Calculated properties

## tetragonal PbMgO2 in P4/nmm, no. 129
PBE results
calculated band gap E_g: 1.80 eV

## Ru2FeNi in C2/m
PBE results
calculated band gap E_g: 0.00 eV

## rhombohedral Pb2SSe in R-3m, no. 166, under uniaxial strain of -1.5% in the [1-100] direction, other dimensions fixed
HSE06 results
calculated band gap E_g: 0.79 eV
measured: unstrained PbS0.5Se0.5 (alloy, Fm-3m): band gap = 0.33 eV (300 K)

## trigonal Ti2W2AlC3 in P3m1, no. 156
PBE results
calculated band gap E_g: 0.00 eV